First-principles data

carbon dioxide-III (Cmce) was studied in r2SCAN+D3(BJ), where its incompressibility equals 10 GPa. In the lab, CO2 (I, Pa-3) shows a bulk modulus of 6 GPa (high-pressure phase, zero-pressure value).
Within r2SCAN, TiWAl10 intermetallic (P312) (+1% equibiaxial strain in (0001)) (remark: doubtful) is found to have a net spin moment of 0.10 Bohr magnetons per atom.
V2MoWS8 (Pmm2) (on the lattice of Ta2MoWS8) was studied in r2SCAN-L, where its calculated bandgap equals 0.00 eV.
In2GaSe2S (P3m1) ([1-100]–[0001] shear strain: +2.4%) was studied in rev-vdW-DF2, where its calculated Eg^dir equals 0.309 eV.
Within HSE06, CsRbH2Cl4 (I422) is found to have a calculated Eg^dir of 6.604 eV.
Within LAK, Pd3Hf intermetallic (Pm-3m) is found to have a volume per atom of 16.7 Å³/atom. Measurements on Pd3Hf (P63/mmc) find a volume of 15.57 Å³/atom (diffraction).
Within r2SCAN, Ga2AlBN4 (Pm) is found to have a cell parameter a of 4.879 Å, a b-axis lattice constant of 3.025 Å, a unit cell dimension c of 5.265 Å, a mass per unit volume of 4.985 g/cc, an average nearest-neighbor distance of 1.744 Å and a conventional unit cell angle β of 90.64 °.
Within B1WC, ScIn2GaN4 (Cmmm) is found to have a calculated Eg^dir of 1.921 eV.
Rh3NiAl6 intermetallic (Amm2) (8 GPa) was studied in r2SCAN, where its volume per atom equals 12.9 Å³/atom.
Cd2Zn3Se3Te2 (Cm) was studied in HSE06, where its mass per unit volume equals 5.490 g/cc, its average nearest-neighbor distance equals 2.546 Å, its cell parameter a equals 14.20 Å, its b-axis lattice constant equals 4.265 Å, its unit cell dimension c equals 10.50 Å and its conventional unit cell angle β equals 119.7 °.
Within optPBE-vdW, Cu2CrBr6 (copper chromium bromide) (R3) is found to have a net spin moment of 0.23 Bohr magnetons per atom.
Within TPSS, Hg2Sn2S3Te (P4mm) is found to have a reflectance (589 nm) of 46.70 %, a refractive index at 589 nm of 3.883, an imaginary refractive index (589 nm) of 2.301, a refractive index at 193 nm of 1.261 and an imaginary refractive index (193 nm) of 1.603.
Mg2Cd8S6TeSe3 (Pm) (at 6 GPa) was studied in TASK, where its conduction-band effective mass equals 0.22 m₀.
Within v2-sregTM, CoNiW2P4 (cobalt nickel tungsten phosphide) (P-3m1) (1.5 GPa) is found to have a D(E) averaged from about 0.2 eV below to about 0.2 eV above EF of 0.318 states/eV per atom.
Within WC, CaMg5Se6 (calcium magnesium selenide) (C2/m) (+0.8% equibiaxial strain in (100)) is found to have a conduction-band effective mass of 0.34 m₀.
YFeC2 (yttrium iron carbide) (Amm2) was studied in SOGGA11, where its D(E) averaged from about 0.2 eV below to about 0.2 eV above EF equals 0.627 states/eV per atom, its ⟨vF⟩ equals 1.973 10⁵ m/s, its spin polarization around the Fermi energy equals -19.09 % and its maximum local spin moment equals 0.680 μB.
Within BLYP, LaCrCl2F4 (I4/mmm) (spins ferromagnetic) is found to have a maximum local spin moment of 2.787 μB.
C18H8N4O2 (C2/m) (2 GPa) was studied in LDA, where its volume per atom equals 8.3 Å³/atom. Experimentally, C18H8N4O2 (C2/m) at ambient pressure has a volume of 10.04 Å³/atom (296 K, diffraction).
Within HSE06, Au2MgSiS3Se (Cm) is found to have an enthalpy of formation of -0.55 eV/atom.
Within PBEsol, HfFeAs (P-62m) (remark: not the ground state) is found to have an enthalpy of formation of -0.75 eV/atom.
Ca6NAsBi2 (Fm-3m) was studied in r2SCAN, where its conduction-band effective mass equals 0.15 m₀.
Within PBEsol, TaW6Nb intermetallic (P4/mmm) is found to have an enthalpy of formation of -0.08 eV/atom.
Within r2SCAN, Au3Ag6Sn2Bi (P3m1) is found to have a D(E) averaged from about 0.4 eV below to about 0.4 eV above EF of 0.300 states/eV per atom.
H4MnNBr3 (P63) was studied in HSE06 (remark: not the ground state), where its maximum local spin moment equals 4.557 μB.
HfCo8 intermetallic (I4/mmm) was studied in MACE-MPA-0 (machine-learned potential), where its lowest ω_opt(Γ) (< 0 if imaginary) equals 102.2 cm-1.
Within mBEEF, Al2PAs (R3m) is found to have a calculated bandgap of 1.95 eV.
Within PBEsol, Zn2SnAs3 (zinc tin arsenide) (Cm) (ordered Cm structure) is found to have a calculated bandgap of 0.00 eV.
zirconia (Pca21) ([010]–[100] shear strain: +3%) was studied in PET-MAD-S 1.6 (machine-learned potential), where its strain energy Es equals 3.871 meV/atom and its tangential stress equals 3.622 GPa.
Be4FeGe (beryllium iron germanide) (F-43m) was studied in HSE06, where its calculated bandgap equals 0.00 eV.
Within HSE06, TaNbPd4 intermetallic (Cmmm) (+2% equibiaxial strain in (001)) is found to have a volume per atom of 16.2 Å³/atom.
Within r2SCAN, La2STeH2 (P-3m1) is found to have an enthalpy of formation of -1.67 eV/atom.
Within LDA, CrHfCN (R3m) (remark: not the ground state) is found to have a calculated bandgap of 0.00 eV.